| formula | measured | theory | computed widest gap near the Fermi level [eV] | computed gap between filled and empty levels [eV] |
|---|---|---|---|---|
| chalcopyrite zinc silicon arsenide | band gap = 1.7 eV | HSE12 | 1.984 | 1.984 |